Computed values

| Crystal | Space group | Method | Remark | ΔHf [eV per atom] | measured |
|---|---|---|---|---|---|
| defect zinc-blende Si3P4 | - | DFT-PBEsol | - | -0.13 | - |
| IrGa | No. 194 | DFT-r2SCAN | - | -0.23 | IrGa (Pm-3m): formation enthalpy -86.6 kJ/mol (give or take 0.019, by direct synthesis calorimetry) |
| Mg3In2Sn3 | Immm | PET-OMAD-S (machine-learned potential) | - | -0.11 | - |
| LaAlHfO5 | No. 15 | AM05 | doubtful: it includes the strain energy of another functional's geometry | -3.21 | - |